TaV2C2Si (space group P3m1, #156) / GGA-PBEsol / heat of formation -0.58 eV/atom
Ba2TiPbO6 (space group Amm2, #38) / GGA-PBE (remark: doubtful: it includes the strain energy of another functional's geometry) / heat of formation -2.35 eV/atom
In4Se3S (space group P3m1), +2.4% biaxial strain in the (0001) plane / PBE+D3(BJ) / V/N 29.3 A^3/atom
Sr3FeVO7 (space group I4mm) / PBE+U / total magnetic moment per atom 0.00 Bohr magnetons per atom
InB3N3As (space group Pmm2, #25) / MS2 (remark: doubtful) / CBM effective mass 0.63 m0
LiScO2 (space group R-3m, #166) / LAK (remark: doubtful) / CBM effective mass 1.00 m0
Sn2HfTiO6 (space group I4mm), on the lattice of Pb2HfTiO6 / GGA-PBEsol (remark: without LO-TO splitting) / highest Γ-point phonon frequency 819 cm⁻¹
MnNiAs2 (space group P-3m1, #164), -1.2% isotropic strain within the (0001) plane / MACE-MPA-0 (machine-learned potential) (remark: not the ground state; doubtful: it relaxed to a cell whose proportions differ from the given one's by over 8%) / V/N 15.3 A^3/atom
MgHfO3 (space group Pm-3m, #221) / CHGNet 0.3.0 (machine-learned potential) / V/N 13.5 A^3/atom
rock-salt AgCl (space group Fm-3m, #225), (111) biaxial strain, ε∥ = +2.4%, ε⊥ = 0 / MACE-MPA-0 (machine-learned potential) / energy difference ΔE with respect to the unstrained lattice 6.809 meV/atom / ⟨σ∥⟩ (tension positive) 1.944 GPa
Ga3P2Sb (space group P3m1, #156) / GGA-PBEsol / V/N 22.7 A^3/atom
Nb4N (space group Pm-3m) / SevenNet-0 (machine-learned potential) / bulk elastic modulus 184 GPa
orthorhombic LaInO3 (space group Pnma, #62), uniaxially strained by -0.75% along [010] / GGA-PBE / lattice parameter a 6.026 Å / cell length b 8.284 Å / lattice constant c 5.782 Å / density 6.944 g/cc / average nearest-neighbor distance 2.232 Å / minimum first-shell coordination distance d_min of O 2.191 Å [experiment: LaInO3 (orthorhombic perovskite, Pnma): a = 5.722 Å (a, setting, on the paper's own axes)]
Rb2NbCl6 (space group Fm-3m, #225) / PET-OMAD-S (machine-learned potential) / min. optical phonon freq. at Γ (imag. as negative) 39.16 cm⁻¹
rock-salt YSe (space group Fm-3m, #225), at 2 GPa / PET-OMAD-S (machine-learned potential) / V/N 22.4 A^3/atom [experiment: YSe (Fm-3m) at ambient pressure: volume 23.76 Å³/atom (diffraction)]
Na4NiPdAs4 (space group C2/m) / PET-OMat-S (machine-learned potential) / bulk elastic modulus 28 GPa
AlPS4 (space group I-4, #82) / TPSS (remark: doubtful) / directional harmonic mean hole mass ⟨1/mh*⟩⁻¹ 1.128 m0
CoCu (space group Pm-3m) / GGA-PBEsol (remark: without LO-TO splitting) / highest Γ-point phonon frequency 281 cm⁻¹
AgAuCu3Al5 (space group Cm, #8) / GGA-PBE / V/N 15.6 A^3/atom
HfSSe (space group C2/m, #12) / rev-vdW-DF2 / min. optical phonon freq. at Γ (imag. as negative) 56.32 cm⁻¹
CaGa2Al2 (space group Imm2, #44) / PBEsol+D3(BJ) (remark: doubtful: it includes the strain energy of another functional's geometry) / heat of formation -0.30 eV/atom
CoSe (space group P63/mmc, #194) / GGA-PBEsol / lattice parameter a 3.551 Å / lattice constant c 5.104 Å / density 8.218 g/cc / average nearest-neighbor distance 2.415 Å / minimum first-shell coordination distance d_min of Se 2.415 Å / longest Se–X distance (X = first-shell neighbor) 2.415 Å [experiment: a = 3.62, c = 5.286 Å (NiAs type, 298 K), density 7.65 g/cm³ (NiAs type)]
Y6ScGaN8 (space group C2/m) / r²SCAN+rVV10 / directional harmonic mean hole mass ⟨1/mh*⟩⁻¹ 0.442 m0
GeSi2O6 (space group C222, #21) / HSE06@PBE / calculated energy band gap 6.36 eV